With r2SCAN+rVV10, we obtain for PdAg$_3$ [No. 187] a V/N of 16.4 Å3/atom. With LDA, we obtain for α2-trititanium aluminide a V/N of 15.6 Å3/atom. Measurements on it find a volume of 16.72 Å³/atom (300 K, diffraction). With PBE, we obtain for ordered Si$_{0.5}$Ge$_{0.5}$ [No. 62] a V/N of 22.0 Å3/atom. Calculations on YScAl$_2$N$_4$ [No. 10] with PET-OMat-S (machine-learned potential) yield a V/N of 10.8 Å3/atom. With LDA, we obtain for HfSi$_3$O$_8$ [No. 160] a V/N of 19.5 Å3/atom. With PBE, we obtain for Ga$_3$AlP$_2$As$_2$ [No. 6] a V/N of 22.2 Å3/atom. Calculations on SnWO$_5$ [No. 107] with PET-OMAD-S (machine-learned potential) yield a V/N of 18.6 Å3/atom. Calculations on high-pressure hexagonal dilithium carbonate with r2SCAN yield a V/N of 8.0 Å3/atom. As measured, Li2CO3 (C2/c) has a volume of 9.74 Å³/atom (diffraction). With PBEsol, we obtain for fluorite zirconium oxide a V/N of 10.8 Å3/atom. In the lab, it shows a volume of 10.99 Å³/atom (diffraction). With SevenNet-l3i5 (machine-learned potential), we obtain for In$_5$GaN$_6$ [No. 8] a V/N of 15.3 Å3/atom. Calculations on Si$_2$CO$_6$ [No. 5] with MACE-MPA-0 (machine-learned potential) yield a V/N of 10.7 Å3/atom. With PET-OMAD-S (machine-learned potential), we obtain for TaVS$_5$ [No. 107] a V/N of 30.8 Å3/atom. With PET-OMat-S (machine-learned potential), we obtain for TiNbW2Co8 [P3m1, no. 156] (+2.25% biaxial strain in the (11-20) plane) a V/N of 12.6 Å3/atom. Calculations on NbZr$_2$Mo$_3$N$_6$ [No. 156] with MACE-MPA-0 (machine-learned potential) yield a V/N of 11.4 Å3/atom. With SevenNet-l3i5 (machine-learned potential), we obtain for ScGaO$_3$ [No. 12] a V/N of 11.4 Å3/atom. With PBE, we obtain for Pd$_2$Pb$_3$ [No. 164] a V/N of 24.9 Å3/atom. With LDA, we obtain for ordered Cs$_{0.5}$Rb$_{0.5}$F [No. 123] a V/N of 22.7 Å3/atom. Calculations on ordered GeS$_{0.25}$Se$_{0.75}$ [No. 6] with LDA yield a V/N of 20.8 Å3/atom. Calculations on SnSi$_5$C$_4$Ge$_2$ [No. 156] with PBEsol yield a V/N of 14.3 Å3/atom. With PET-MAD-S 1.6 (machine-learned potential), we obtain for WC2 [P6222] a V/N of 8.7 Å3/atom. Calculations on SrCa$_2$F$_6$ [No. 139] (-1.5% uniaxial strain along [100]) with PET-OMAD-S (machine-learned potential) yield a V/N of 14.0 Å3/atom. With PBE, we obtain for ordered Hf$_{0.25}$Ti$_{0.75}$Si [No. 25] a V/N of 15.4 Å3/atom. Calculations on GeSi$_2$N$_4$ [No. 9] (+2% biaxial strain in the (001) plane) with GFN1-xTB (tight binding) yield a V/N of 11.1 Å3/atom. Calculations on Ba$_2$GeTe$_3$ [No. 164] with PBE yield a V/N of 38.1 Å3/atom.